Computed values

When Bi2SeTe2 (space group Cm) is calculated with PBE+D3(BJ), the crystallographic density Dx is 8.102 g/cm^3, the mean distance to the closest neighbouring atom is 2.923 Å, the cell parameter a is 15.35 Å, the lattice constant b is 4.223 Å, the c-axis lattice parameter is 9.534 Å and the angle β between the conventional lattice vectors a and c is 93.70 deg. In the lab, Bi2SeTe2 (kawazulite, R-3m) shows a density of 8.08 g/cm³ (calculated from X-ray cell).
We ran PBE on CdHgSe2 (space group R3m) and found that its crystallographic density Dx is 6.447 g/cm^3, its mean distance to the closest neighbouring atom is 2.696 Å, its cell parameter a is 4.414 Å, its c-axis lattice parameter is 21.57 Å and its mean Se-site bond distance (CN = 4) is 2.701 Å.
When PtAgCu2 (space group P2) is calculated with PBEsol, the crystallographic density Dx is 13.03 g/cm^3, the mean distance to the closest neighbouring atom is 2.640 Å, the cell parameter a is 4.598 Å, the lattice constant b is 5.386 Å, the c-axis lattice parameter is 4.672 Å and the angle β between the conventional lattice vectors a and c is 108.7 deg.
We ran PBE on Sc5PtSb3 (space group P6_3/mcm) and found that its crystallographic density Dx is 6.658 g/cm^3, its mean distance to the closest neighbouring atom is 2.878 Å, its cell parameter a is 8.715 Å, its c-axis lattice parameter is 5.954 Å and its mean Pt-site bond distance (CN = 6) is 2.735 Å.
We ran LDA on ordered SrHf0.5Zr0.5O3 (space group I4/m) and found that its crystallographic density Dx is 6.778 g/cm^3, its mean distance to the closest neighbouring atom is 2.155 Å, its cell parameter a is 5.672 Å, its c-axis lattice parameter is 8.240 Å and its mean Zr-site bond distance (CN = 6) is 2.072 Å.
When half-Heusler ScNiBi is calculated with PBEsol, the crystallographic density Dx is 8.855 g/cm^3, the mean distance to the closest neighbouring atom is 2.670 Å, the cell parameter a is 6.167 Å and the mean Bi-site bond distance (CN = 4) is 2.670 Å. When it is measured, a = 6.182 Å (powder XRD).
We ran PBE on MgMnS2 (space group P-4m2) and found that its crystallographic density Dx is 2.711 g/cm^3, its mean distance to the closest neighbouring atom is 2.409 Å, its cell parameter a is 3.959 Å, its c-axis lattice parameter is 5.604 Å and its mean S-site bond distance (CN = 4) is 2.425 Å.
When ScPO4 (space group P3_121) (under 15 GPa pressure) is calculated with PBEsol, the crystallographic density Dx is 4.105 g/cm^3, the mean distance to the closest neighbouring atom is 1.636 Å and the mean Sc-site bond distance (CN = 4) is 2.190 Å. When ScPO4 (tetragonal, I41/amd) at ambient pressure is measured, the density is 3.7 g/cm³.
When Nb2Ge3C5 (space group R3m) is calculated with PBEsol, the crystallographic density Dx is 5.986 g/cm^3, the mean distance to the closest neighbouring atom is 2.007 Å, the cell parameter a is 3.263 Å, the c-axis lattice parameter is 41.85 Å and the mean Ge-site bond distance (CN = 4) is 2.000 Å.
We ran r2SCAN on HgSnGeO (space group R3m) and found that its crystallographic density Dx is 7.077 g/cm^3, its mean distance to the closest neighbouring atom is 2.256 Å, its cell parameter a is 4.166 Å, its c-axis lattice parameter is 19.10 Å and its mean Ge-site bond distance (CN = 4) is 2.565 Å.
We ran r2SCAN on W2N (space group R-3m) and found that its crystallographic density Dx is 17.42 g/cm^3, its mean distance to the closest neighbouring atom is 2.171 Å, its cell parameter a is 2.881 Å, its c-axis lattice parameter is 15.18 Å and its mean W-site bond distance (CN = 3) is 2.171 Å. Experimentally, W2N (cubic, Fm-3m) has a density of 17.8 g/cm³ (298 K).
When hexagonal Na3Sb (space group P6_3/mmc) is calculated with PBEsol, the crystallographic density Dx is 2.750 g/cm^3, the mean distance to the closest neighbouring atom is 3.102 Å, the cell parameter a is 5.309 Å, the c-axis lattice parameter is 9.437 Å and the mean Sb-site bond distance (CN = 11) is 3.287 Å. Experimentally, it has a density of 2.67 g/cm³ (Na3As type) and a = 5.366, c = 9.515 Å (hexagonal).
When NaBiS2 (space group R-3m) is calculated with r2SCAN, the crystallographic density Dx is 5.160 g/cm^3, the mean distance to the closest neighbouring atom is 2.858 Å, the cell parameter a is 4.041 Å, the c-axis lattice parameter is 20.22 Å and the mean Na-site bond distance (CN = 6) is 2.919 Å.
We ran PBEsol on CoMnV2O7 (space group C2) and found that its crystallographic density Dx is 4.226 g/cm^3, its mean distance to the closest neighbouring atom is 1.775 Å, its cell parameter a is 6.218 Å, its lattice constant b is 8.449 Å, its c-axis lattice parameter is 5.025 Å and its angle β between the conventional lattice vectors a and c is 102.7 deg.
We ran LDA on YSn3 (space group Pm-3m) and found that its crystallographic density Dx is 7.579 g/cm^3, its mean distance to the closest neighbouring atom is 3.255 Å, its cell parameter a is 4.603 Å and its mean Sn-site bond distance (CN = 12) is 3.255 Å. Experimentally, it has a = 4.667 Å (experimental value quoted from Kawashima et al.).
When WSeTe (space group P6_3mc) is calculated with PBE+D3(BJ), the crystallographic density Dx is 9.859 g/cm^3, the mean distance to the closest neighbouring atom is 2.604 Å, the cell parameter a is 3.388 Å, the c-axis lattice parameter is 13.23 Å and the mean W-site bond distance (CN = 6) is 2.633 Å.
When CuHgO2 (space group P3m1) is calculated with PBEsol, the crystallographic density Dx is 9.023 g/cm^3, the mean distance to the closest neighbouring atom is 1.986 Å, the cell parameter a is 3.241 Å, the c-axis lattice parameter is 5.992 Å and the mean Cu-site bond distance (CN = 4) is 1.947 Å.
We ran PBEsol on 3C-SiC (biaxial ε∥ = +1%, (001) plane) and found that its crystallographic density Dx is 3.175 g/cm^3, its mean distance to the closest neighbouring atom is 1.896 Å, its minimum first-shell distance around Si is 1.896 Å, its first-shell Si bond distance (max.) is 1.896 Å and its εzz (z normal to the (001) plane) is -0.713 %. In experiments on unstrained SiC (β, F-43m), the density is 3.18 g/cm³ (whiskers).
When K3P (space group P6_3/mmc) is calculated with r2SCAN, the crystallographic density Dx is 1.758 g/cm^3, the mean distance to the closest neighbouring atom is 3.299 Å, the cell parameter a is 5.677 Å, the c-axis lattice parameter is 10.04 Å and the mean P-site bond distance (CN = 11) is 3.511 Å. As measured, it has a = 5.691, c = 10.05 Å (powder, X-ray diffraction).
We ran PBEsol on SrBi (space group Cmcm) and found that its crystallographic density Dx is 6.884 g/cm^3, its mean distance to the closest neighbouring atom is 3.398 Å, its cell parameter a is 4.812 Å, its lattice constant b is 12.57 Å, its c-axis lattice parameter is 4.732 Å and its mean Bi-site bond distance (CN = 9) is 3.476 Å.
When ordered SnS0.25Se0.25Te1.5 (space group Pm) is calculated with rev-vdW-DF2, the crystallographic density Dx is 5.981 g/cm^3, the mean distance to the closest neighbouring atom is 2.821 Å, the cell parameter a is 7.191 Å, the lattice constant b is 4.147 Å, the c-axis lattice parameter is 12.59 Å and the angle β between the conventional lattice vectors a and c is 92.10 deg.
We ran PBEsol on YBaCuRuO5 (space group P4mm) and found that its crystallographic density Dx is 6.895 g/cm^3, its mean distance to the closest neighbouring atom is 2.092 Å, its cell parameter a is 3.901 Å, its c-axis lattice parameter is 7.452 Å and its mean Ru-site bond distance (CN = 5) is 1.963 Å.
We ran PBEsol on NaBiOTe (space group P4/nmm) and found that its crystallographic density Dx is 7.074 g/cm^3, its mean distance to the closest neighbouring atom is 2.682 Å, its cell parameter a is 4.168 Å, its c-axis lattice parameter is 10.15 Å and its mean Na-site bond distance (CN = 8) is 2.984 Å.
We ran PBEsol on Al5Co2MnPtAu (space group Pm) and found that its crystallographic density Dx is 8.938 g/cm^3, its mean distance to the closest neighbouring atom is 2.504 Å, its cell parameter a is 6.517 Å, its lattice constant b is 2.823 Å, its c-axis lattice parameter is 7.110 Å and its angle β between the conventional lattice vectors a and c is 96.38 deg.